DFT results

[HSE] cubic YGaF6 in Fm-3m, under biaxial strain of -2% in the (001) plane: calculated smallest valence-to-conduction band gap at the same k-point = 9.190 eV
[HSE] hexagonal BaSrAs2 in P-6m2: calculated smallest valence-to-conduction band gap at the same k-point = 1.314 eV
[HSE] monoclinic GeSi3C3Sn in Cm, +1% (010) biaxial strain, out-of-plane dimension fixed: calculated smallest valence-to-conduction band gap at the same k-point = 0.778 eV
[DD-r2SCANH+SOC] tetragonal Au2BrI in P-421m, uniaxial [110] strain of -0.5%: calculated smallest valence-to-conduction band gap at the same k-point = 2.745 eV
[HISS] rhombohedral Ir4As4TeSe3 in R3: calculated smallest valence-to-conduction band gap at the same k-point = 2.762 eV
[r2SCAN50] rock-salt ZnO in Fm-3m: calculated smallest valence-to-conduction band gap at the same k-point = 7.859 eV; vs expt.: ZnO (P63mc): band gap 3.37 eV (300 K)
[r2SCAN+D3(BJ)] orthorhombic SO2 in P212121, [001], [010] shear strain component = +1.5%: calculated smallest valence-to-conduction band gap at the same k-point = 3.182 eV
[HSE] tetragonal Na2MgCdAs2 in P-4m2: calculated smallest valence-to-conduction band gap at the same k-point = 1.059 eV
[HSE06+D3(BJ)] monoclinic Hf2GeS4Se2 in Cm: calculated smallest valence-to-conduction band gap at the same k-point = 1.227 eV, directional harmonic mean hole mass ⟨1/m_h*⟩⁻¹ = 0.727 m0, Voigt–Reuss–Hill shear modulus = 21.55 GPa, Young's modulus E in the Hill approximation = 54.63 GPa, Poisson's ratio (Voigt–Reuss–Hill average) = 0.268
[DD-r2SCANH] rhombohedral Li4CdN2 in R-3m: calculated smallest valence-to-conduction band gap at the same k-point = 2.824 eV
[GGA-PBEsol] rhombohedral Na3Ag3Sb2 in R-3m, uniaxial [0001] strain of -1% (remark: doubtful: the gap is so narrow that the bands may be crossed or inverted): calculated smallest valence-to-conduction band gap at the same k-point = 0.448 eV
[PBEsol+D3(BJ)] rhombohedral Na4BaP2 in R-3m: calculated smallest valence-to-conduction band gap at the same k-point = 1.076 eV
[GW (G0W0 from r2SCAN)] rhombohedral La2S3 in R-3c: calculated smallest valence-to-conduction band gap at the same k-point = 4.337 eV; vs expt.: La2S3 (γ, Th3P4-defect structure, I-43d): optical gap 2.9 eV
[HSE] Pt3S2Se4 in P3m1, on the lattice of Sn3S2Se4: calculated smallest valence-to-conduction band gap at the same k-point = 1.245 eV
[r2SCANh] Ba3As2P4N8O6 in P-1, +1.2% uniaxial strain along [001]: calculated smallest valence-to-conduction band gap at the same k-point = 5.180 eV, strain energy E_s = 0.997 meV atom⁻¹, tension-positive uniaxial stress = 1.954 GPa
[r2SCAN+D4] monoclinic AsSI in P21/m: calculated smallest valence-to-conduction band gap at the same k-point = 1.742 eV
[evGW@r2SCAN] monoclinic Li3PSe3S in Cm: calculated smallest valence-to-conduction band gap at the same k-point = 4.301 eV
[PBEsol+D3(BJ)] monoclinic RbLiZnS2 in C2/c, under biaxial strain of +1.5% in the (100) plane: calculated smallest valence-to-conduction band gap at the same k-point = 2.502 eV
[WC] Rb4AlGa3Si2Ge2 in Imm2, +0.8% uniaxial strain along [001] (remark: doubtful: the gap is so narrow that the bands may be crossed or inverted): calculated smallest valence-to-conduction band gap at the same k-point = 0.145 eV
[GW (G0W0 from HSE06)] trigonal BSe in P-3m1, lattice parameters set to BS values: calculated smallest valence-to-conduction band gap at the same k-point = 4.796 eV
[HSE] rock-salt SrO in Fm-3m: calculated smallest valence-to-conduction band gap at the same k-point = 4.877 eV; vs expt.: smallest direct gap 5.79 eV (at X, at an unstated temperature, by optical measurements, on a single crystal)
[LDA] trigonal Pb3Hf2SnO9 in P3m1, lattice parameters set to Pb3Hf2TiO9 values: calculated smallest valence-to-conduction band gap at the same k-point = 2.963 eV
[SCAN+rVV10] trigonal PtHgS2 in P3m1: calculated smallest valence-to-conduction band gap at the same k-point = 1.363 eV
[HSE] rhombohedral NaTaO3 in R-3: calculated smallest valence-to-conduction band gap at the same k-point = 6.354 eV; vs expt.: NaTaO3 (Pnma): optical gap 4.0 eV (at room temperature, from the onset of optical absorption)
[r²SCAN] monoclinic Ca5B3O9F in Cm, pressure: 8 GPa: calculated smallest valence-to-conduction band gap at the same k-point = 5.300 eV
[HSE] tetragonal MnGaSn in I4mm, lattice parameters set to MnAlSn values: calculated smallest valence-to-conduction band gap at the same k-point = 1.730 eV
[HISS] monoclinic CaCdAl8O14 in C2, +1.5% strain along the [010] axis, no transverse cell relaxation: calculated smallest valence-to-conduction band gap at the same k-point = 6.025 eV
[RS-DDH] rhombohedral GaAsO3 in R3m: calculated smallest valence-to-conduction band gap at the same k-point = 6.185 eV
[PBEsol0] rhombohedral Sr2AuP in R-3m: calculated smallest valence-to-conduction band gap at the same k-point = 1.550 eV
[r²SCAN] rhombohedral Al6GaP3As4 in R3m: calculated smallest valence-to-conduction band gap at the same k-point = 2.082 eV
[WC] orthorhombic CaSr3S4 in Cmmm: calculated smallest valence-to-conduction band gap at the same k-point = 2.356 eV
[SOGGA] tetragonal KLiZnTe2 in I-4m2: calculated smallest valence-to-conduction band gap at the same k-point = 1.631 eV